DFT results

Ni3Hf3Ge2Si (P-62m), biaxial ε∥ = +2.4%, (10-10) plane by r2SCAN -> calculated energy band gap 0.00 eV
Mg2MnN3 (magnesium manganese nitride) (P-1) by PBEsol+DMFT -> calculated energy band gap 0.00 eV
Pt2Ni3B2 (platinum nickel boride) (C2/m), at 3 GPa by r2SCAN+rVV10 -> calculated energy band gap 0.00 eV
CoTiO3 (cobalt titanium oxide) (R-3) by HSE06 (remark: not the ground state) -> calculated energy band gap 3.42 eV [observed: band gap 2.28 eV]
KRbGe2H6 (Pm) by HSE06 -> calculated energy band gap 3.21 eV
cubic SrSnO3 (Pm-3m), +3% biaxial strain in the (111) plane, other dimensions held by SG4 -> calculated energy band gap 0.55 eV [observed: unstrained SrSnO3 (Pnma): optical gap 4.1 eV (roughly, an indirect gap, at an unstated temperature)]
intermetallic MnPt9Au2 (P4/mmm), biaxial ε∥ = -0.75%, (100) plane by OFR2 -> calculated energy band gap 0.00 eV
Sb3Ga3N5As (P3m1), lattice fixed to that of In3Ga3N5As by HSE06 -> calculated energy band gap 0.00 eV
Ge4STe3 (R3m), biaxial ε∥ = -0.5%, (0001) plane by TPSSh -> calculated energy band gap 0.67 eV
intermetallic Mo8Co (I4/mmm) by PBEsol+DMFT -> calculated energy band gap 0.00 eV
CoPdNi2Si4 (Pm) by HSE06 -> calculated energy band gap 0.00 eV
Ge3S5Te (P3m1) by HSE06 -> calculated energy band gap 0.00 eV
V5Al2C3 (vanadium aluminum carbide) (R-3m), +1.5% shear, axes [1-100] and [11-20] by HISS -> calculated energy band gap 0.00 eV
K2ScH5 (P4/mmm) by DSH -> calculated energy band gap 5.74 eV
intermetallic Ru7PtNi2 (P3m1) by HSE06 -> calculated energy band gap 0.00 eV
Co6BSn2 (P-62m), lattice fixed to that of Co6BGe2 by PBEsol+DMFT -> calculated energy band gap 0.00 eV
Sc2InS (scandium indium sulfide) (R3m) by HSE06 -> calculated energy band gap 0.00 eV
La2AlTe (lanthanum aluminum telluride) (R-3m) by LDA -> calculated energy band gap 0.00 eV
HfTi2C2 (P63/mmc) by rSCAN -> calculated energy band gap 0.00 eV
intermetallic PtZn2Cu4 (R3m) by HSE06 -> calculated energy band gap 0.00 eV
Mo2RuNiSi2 (molybdenum ruthenium nickel silicide) (F-43m) by PBEsol -> calculated energy band gap 0.00 eV
Pu4SeS3 (Pm-3m) by r2SCAN -> calculated energy band gap 0.00 eV
O (I4/mmm), at 4 GPa, started as I4/mmm by rev-vdW-DF2 -> calculated energy band gap 0.00 eV
InSb2Se (P-1) by PBEsol -> calculated energy band gap 0.00 eV